Simulation summary

DFT (PBE) predicts that Ta2WCN2 [Pm] (-1.2% biaxial strain in the (010) plane) has a mean atomic volume of 11.2 A^3/atom.

PW91 predicts that tetragonal TaVO5 [I4mm] has a mean atomic volume of 17.3 A^3/atom. As measured, TaVO5 (Pnma) has a volume of 16.19 Å³/atom (diffraction).

DFT (PBEsol) predicts that trigonal EuGeN2 [P3m1] (+1.2% uniaxial strain along [1-100]) has a mean atomic volume of 15.4 A^3/atom.

DFT (PBEsol) predicts that GeSn2N4 [Pm] (at 4 GPa) has a mean atomic volume of 14.3 A^3/atom.

DFT (PBE) predicts that hexagonal SiO2 (silica) [P6222] (-1% biaxial strain in the (0001) plane) has a mean atomic volume of 13.9 A^3/atom. In the lab, unstrained SiO2 (P6222) shows a volume of 13.23 Å³/atom (diffraction).

PET-MAD-S 1.6 (machine-learned potential) predicts that orthorhombic Sc3GaN4 [Cmmm] has a mean atomic volume of 10.9 A^3/atom.

DFT (PBEsol) predicts that B20 nickel monosilicide [P213] has a mean atomic volume of 11.2 A^3/atom. Experiment gives NiSi (Pnma) a volume of 12.09 Å³/atom (diffraction).

SevenNet-0 (machine-learned potential) predicts that tetragonal LaGdV2O6 [P4/mmm] (remark: not the ground state) has a mean atomic volume of 12.2 A^3/atom.

r2SCAN meta-GGA gives orthorhombic Mg2La [Cmcm] a mean atomic volume of 28.3 A^3/atom. In experiments on Mg2La (Fd-3m), the volume is 28.49 Å³/atom (295 K, diffraction).

DFT (PBE) gives orthorhombic TaW2 [Fmmm] (+1.2% biaxial strain in the (001) plane) a mean atomic volume of 16.9 A^3/atom.

revPBE predicts that orthorhombic FePI [Pmn21] (+2% uniaxial strain along [010]) has a mean atomic volume of 19.4 A^3/atom.

vdW-DF-cx gives trigonal ScGe2GaTe5 [P3m1] a mean atomic volume of 28.0 A^3/atom.

DFT (PBE) gives Ti2GeSi3 [Amm2] a mean atomic volume of 14.9 A^3/atom.

PET-MAD-S 1.6 (machine-learned potential) predicts that InAu2Sb3 [Imm2] has a mean atomic volume of 28.1 A^3/atom.

SevenNet-l3i5 (machine-learned potential) predicts that orthorhombic Ba3Ti2ZrO9 [Amm2] has a mean atomic volume of 14.0 A^3/atom.

PET-OMAD-S (machine-learned potential) predicts that InCu [P4/mmm] has a mean atomic volume of 16.7 A^3/atom.